Calculated properties

Formula  Space group  measured  Theory  Remark  θD from elastic constants [K]
HgZn2Te3  P63mc  -  r2SCAN  -  186.4
VO2  Fm-3m  VO2 (phase not stated): Debye temperature = 700 K (powder, calorimetric, insulating phase, evaluated at 150 K)  LDA  -  768.6
AlInO3  R3c  -  PBEsol  -  619.6
In4As3Sb  Pmm2  -  PET-OMat-S (machine-learned potential)  -  217.8
FeMn2Ni  P4/mmm  -  LDA  -  670.6
TiNbS4  Cmmm  -  PET-OMat-S (machine-learned potential)  -  330.6
GaAl2Sb2As  Imm2  -  PET-OMat-S (machine-learned potential)  -  289.9
ZrTa  Cmmm  -  EAM (force field)  -  265.4
CSi7  I-42m  -  r2SCAN  -  740.4
LaScAl2O6  P-3m1  -  PBEsol  -  562.6
CuAu-ordered Ga2PAs  -  -  LDA  -  383.1
ScGa2AlS6  R3  -  LDA  -  394.8
Si  Ia-3  Debye temperature = 517 K (polycrystal, calorimetric, low-temperature heat capacity)  PBEsol  doubtful  634.3
CdZn3O4  Amm2  -  PBEsol  -  305.0
YLuO3  P3m1  -  AM05  -  342.7
HgTe (mercuric telluride)  F-43m  Debye temperature = 141 K (sphalerite)  PBEsol  -  137.2
In3PAs2  Imm2  -  PBEsol  doubtful  249.6
wurtzite boron nitride  -  Debye temperature = 1460 K (w-BN (wurtzite))  optB88-vdW  -  1898
Sc2InAl2N5  R-3m  -  PBE  -  743.3
In3Al2As3P2  R3m  -  PET-OMat-S (machine-learned potential)  -  298.7
HgGeSeTe  P4/mmm  -  LDA  -  215.6
AlNbO4 (aluminium niobate)  P2/c  -  WC  -  664.1
Ni5Si3  Cmmm  -  PBE  -  483.1
LiAu2  P-3m1  -  optB88-vdW  -  171.4